## HgInAs<sub>2</sub>(101) slab [I-42d, #122]
PBE results
work function Φ: 4.64 eV

## K2SrBr3Cl [Pnnm]
HSE06 results
calculated band gap: 5.56 eV

## SbOCl [P4/nmm, #129]
HSE06 results
calculated band gap: 2.69 eV

## BaRu2Al9 [P6/mmm]
r2SCAN results
density ρ: 4.17 g/cm^3
formation energy with respect to competing phases: 36 meV per atom
atomisation energy per atom: 4.39 eV per atom
density of states at the Fermi level: 0.39 per eV per atom

## LiYZrTe<sub>4</sub> [P3m1, #156]
r²SCAN+D4 results
magnetic moment: 0.00 Bohr magnetons per atom

## fluorite-type SrCl<sub>2</sub> [Fm-3m, #225]
r2SCAN results
ΔE<sub>f</sub>: -2.85 eV per atom
observed: formation enthalpy = -828.9 kJ/mol (cubic, 298 K)

## Ni<sub>3</sub>Al<sub>2</sub>Si [Cmmm, #65]
r2SCAN results
average volume per atom: 11.4 A^3/atom

## ThRu<sub>3</sub>B<sub>2</sub>(20-21) slab [P6/mmm, #191]
PBE results
surface energy σ: 2.02 J m-2

## ordered InGa<sub>0.5</sub>Al<sub>0.5</sub>O<sub>3</sub> [Pm, #6]
r2SCAN results
calculated band gap: 2.46 eV

## CsLi3Pt6 [P-31m]
r2SCAN results
calculated band gap: 0.00 eV

## Si: silicon with 3 C, 1 O and 1 H added, in charge state −1, structure 099a56
Our DFT code (PBEsol) results
net change in energy since the start: -1.06 eV

## Th<sub>2</sub>Ge(110) slab [I4/mcm, #140]
r2SCAN results
surface energy σ: 1.45 J m-2

## Tl<sub>2</sub>PtI<sub>6</sub> [P2<sub>1</sub>/c, #14]
r²SCAN+rVV10 results
magnetic moment: 0.00 Bohr magnetons per atom

## AgNbO(SeO<sub>3</sub>)<sub>2</sub>(100) slab [Cmcm, #63]
HSE06, as a correction to r²SCAN+rVV10 results
E<sub>vac</sub> − E<sub>VBM</sub> (HSE06): 5.96 eV

## ZnAl<sub>2</sub>S<sub>4</sub> [Fd-3m, #227]
r²SCAN+rVV10 results
magnetic moment: 0.00 Bohr magnetons per atom

## TiC/AlN (14 ML)/GaN at −1% strain with In in channel layer 2
PBEsol results
remark: planes in order from the GaN
sheet carrier density n<sub>s</sub>: 20.7 10¹²/cm²
avg. barrier height: 2.20 eV
minimum buckling height of the nitride planes: 0.58 Å
depth of the 2DEG in the channel: 3.60 Å
subband energy separation: 0.934 eV

## TiGeTe [P4/nmm], interstitial O
r2SCAN results
E<sub>b</sub> of one added O atom: 1.64 eV
ΔV<sub>rel</sub>(O_i): 36.3 Å3
ΔM<sub>tot</sub> of the cell on adding one O atom: 0.00 μ_B

## kagome CsTi<sub>3</sub>Bi<sub>5</sub>
r²SCAN+rVV10 results
density ρ: 8.06 g/cm^3
atomisation energy per atom: 3.53 eV per atom
density of states at the Fermi level: 0.514 per eV per atom

## GaAs grown in a hydrogen ambient (10^−1 bar, 575 °C, anion share 0.5) with Be at a doping level of 10^17.2 cm⁻³ and given a post-growth anneal at 450 °C
HSE (33% exact exchange) defect energies in mass action results
remark: in holes, at the solubility limit
log10 of the doping limit in cm⁻³: 19.47

## ZrIr2 [Fd-3m], compare: structure
LDA results
calculated LDA band gap: 0.00 eV
observed: band gap = 0 eV (a metal, no gap)

## perovskite KMgF3 [Pm-3m]
HSE06 results
calculated smallest direct gap: 9.91 eV

## hole carrier in MgO with applied lattice strains of +1.3% and 0%
VASP (tuned hybrid, single points) results
activation barrier for site-to-site hopping: 0.183 eV

## CsCl-type TiZn
r²SCAN+rVV10 results
average volume per atom: 15.1 A^3/atom

## cadmium-doped GaSe with a dopant concentration of 10^18 cm⁻³, grown at 900 °C and anion share 1
VASP (PBEsol) results
log10 p (cm^-3): 17.79
acceptor ionization energy: 0.0635 eV
log₁₀ of the concentration of compensating charges in cm⁻³: 16.94
μ − μ<sub>sat</sub>: -0.110 eV